DFT results

Q: What does Tersoff (force field) give for the cubic GaAs (110) surface (16.3 Å film)?
A: The surface energy is 0.92 J m-2.
Experiment gives it a surface energy of 0.76 J/m² (single crystal, (110) face, double cantilever beam).

Q: What does LDA give for a (11-20)-oriented surface of indium gallium phosphide InGa4P5 (R3m) (5.9 Å film) (remark: doubtful: it includes the strain energy of another functional's geometry)?
A: The surface energy is 0.98 J m-2.

Task: estimate the PW91 result for Ag (Fm-3m).
Answer: electronic DOS in a window of about ±0.4 eV centered on the Fermi energy 0.290 states/eV per atom

Task: estimate the GGA-PBEsol result for a (100)-oriented surface of indium gallium antimonide In2Ga3Sb5 (Imm2) (4.4 Å film).
Answer: IP 4.85 eV

Q: What does GGA-PBEsol give for HfZrCN (P4/mmm)?
A: The a-axis lattice constant is 3.239 Å and the c-axis lattice parameter is 4.579 Å.

Task: estimate the GGA-PBEsol result for GdN (Fm-3m).
Answer: electronic DOS in a window of about ±0.2 eV centered on the Fermi energy 0.059 states/eV per atom, electron spin polarization in an energy window around E_F 72.30 % and largest single-site spin moment (m_max) 6.810 μ_B
In the lab, GdN (Fm-3m) shows an ordered moment of 7 μB (film, 79.4 nm, for Gd, SQUID saturation magnetisation).

Q: What does GGA-PBEsol give for neutral V(Ge) (4-fold site) in Ge3Si3N8 (R-3m) (28-atom cell)?
A: The computed highest occupied to lowest unoccupied eigenvalue gap is 0.000 eV.

Q: What does LDA give for an atomically thin sheet of titanium tin selenide TiSnSe4 (P2/m) (1 layer)?
A: The work function φ is 5.95 eV.

Q: What does PBE+D3 give for a sheet of InS (P63/mmc) (3 layers)?
A: The IP is 6.11 eV.

Q: What does GGA-PBE give for O(N) (site 1 of 3) in hafnium zirconium niobium nitride HfZrNbN3 (C2) (1 in 15)?
A: The energy of substitution is -1.59 eV.

Task: estimate the GGA-PBE result for the intermetallic TaNb3Ru4 (010) surface (Cmmm) (18.0 Å film).
Answer: electronic DOS in a window of about ±0.2 eV centered on the Fermi energy 0.877 states/eV per atom

Task: estimate the HSE result for the SnPb2SeTe2 (100) surface (Imm2) (6.7 Å film) (remark: doubtful: the step to a band edge, which was taken from another method's bands, may not hold here).
Answer: conduction band minimum below the vacuum level 4.19 eV